DFT results

Within r2SCAN meta-GGA, BaLa₂ZnS₅ in I4/mcm is found to have a volume of 24.4 Å³ per atom. As measured, BaLa2ZnS5 (I4/mcm) has a volume of 24.20 Å³/atom (diffraction).
Zr₄AsTe₅ in C2/m was studied in r2SCAN meta-GGA, where its volume equals 28.6 Å³ per atom.